PtV3Zr2 (P6_3/mmc) was studied in DFT (r2SCAN), where its lattice parameter along the a axis equals 5.122 Å and its c lattice constant equals 8.762 Å. In experiments on Nb2BaO6 (C2221), the band gap is 3.77 eV (powder, diffuse reflectance). Within hybrid DFT (HSE06), Nb2BaO6 (C2/m) is found to have a calculated energy gap of 5.1 eV. The neutral Ba_As defect in Ba2As (Fm-3m) (in the arsenic-rich limit, using a cell of 24 atoms) was studied in DFT (PBEsol), where its formation energy equals 6.3 eV. Within DFT (r2SCAN), Ga2MgSr2As4 (C2/m) is found to have a density of states N(E) averaged over approximately E_F ± 0.4 eV of 0.115 states/eV per atom. Within WC, Pb substituting for Sr in Sr2SnO4 (P42/ncm) (1 in 8) is found to have a ΔE_sub of 4.2 eV. Within vdW-DF3-opt1, H6SeSBr2 (R3m) (remark: doubtful: it relaxed to a cell whose proportions differ from the given one's by over 8%) is found to have a VRH shear modulus G of 9.14 GPa, a modulus of elasticity (Hill average) of 23.61 GPa, a c11 of 44.25 GPa, a c12 of 15.11 GPa, a c13 of 14.21 GPa and a c33 of 16.73 GPa. PdZn5 (P-62m) was studied in PET-OMAD-S (machine-learned potential), where its bulk modulus equals 109 GPa. MgBeCd4Zn2Te8 (Cm) was studied in DFT (PBEsol), where its mean atomic volume equals 31 Å3/atom. The (10-11) surface plane of Co2Y3 (P-3m1) (9.8 Å thin film) was studied in hybrid DFT (HSE06), where its E_vac − E_F equals 2.9 eV. Within DFT (PBEsol), the (001) surface plane of MnSbTe (P2_1/c) (8.9 Å thin film) (remark: doubtful) is found to have a ⟨d_NN⟩ of 2.556 Å, a z_max − z_min of the slab's atomic positions of 7.548 Å and a shortest interatomic distance of 2.489 Å. CaY2AlO (P4/mmm) was studied in HISS, where its density of states N(E) averaged over approximately E_F ± 0.4 eV equals 0.373 states/eV per atom. Within hybrid DFT (HSE06), the (11-20) surface plane of GaAuSc (P6_3/mmc) (4.4 Å thin film) (remark: doubtful: it includes the strain energy of another functional's geometry) is found to have an E_surf of 1.4 J/m². Within TM, Ti substituting for Mo in Mo3Ir (Pm-3n) (1 in 24) (remark: doubtful: it includes the strain energy of another functional's geometry) is found to have a ΔE_sub of -1.0 eV. Ta2Ru (P4/mmm) was studied in PET-OMAD-S (machine-learned potential), where its mean atomic volume equals 16 Å3/atom. The (10-10) surface plane of Cu3Pd (P6_3/mmc) (9.0 Å thin film) was studied in r2SCAN+D3(BJ), where its E_surf equals 2.1 J/m². Sb4In2Se7SCl2 (P1) was studied in PET-OMAD-S (machine-learned potential), where its formation energy per atom equals -0.4 eV/atom. The Zn_Al defect in AlYC (Cmcm) (1 of 12 replaced) was studied in DFT (r2SCAN), where its ΔE_sub equals 0.7 eV. The Os_Mn defect (8-fold site) in Mn2VSe3 (Pm) (1 of 8 replaced) was studied in rVV10, where its lattice parameter along the a axis equals 7.126 Å, its unit-cell edge length b equals 3.508 Å, its c lattice constant equals 9.788 Å, its avg. dopant–NN distance (8 neighbors) equals 2.582 Å and its ΔV_atom/V_atom equals -1.506 %. The neutral W_Al defect (site 2 of 4) in Al9PtMoW (P312) (36-atom supercell, elemental reference states) was studied in DFT (PBEsol), where its formation energy equals 1.0 eV. Within rMS-RPBEl, the (100) surface of Si2CGe (C2) (6.9 Å film) is found to have a calculated minimum direct energy gap of 0.866 eV. Within DFT-LDA, the (110) surface of Cs2TlMnCl6 (Fm-3m) (11.2 Å film) is found to have a density of states N(E) averaged over approximately E_F ± 0.2 eV of 0.207 states/eV per atom, a near-E_F spin polarization of 100 % and a maximum spin magnetic moment on a single atom of 4.324 μB. The (001) surface plane of SnAg5Sc6 (Immm) (14.4 Å thin film) was studied in DFT (r2SCAN), where its calculated energy gap equals 0.0 eV. The neutral Sn_Cu defect in SnCuAg2Te4 (I-42m) (32-atom supercell, elemental reference states) was studied in DFT-LDA (remark: doubtful: it includes the strain energy of another functional's geometry), where its formation energy equals 0.0 eV. Within hybrid DFT (HSE06), the neutral Pt_Nb defect in AlPtMo3Nb3 (R3) (simulation box of 32 atoms) is found to have a density of states N(E) averaged over approximately E_F ± 0.4 eV of 0.751 states/eV per atom.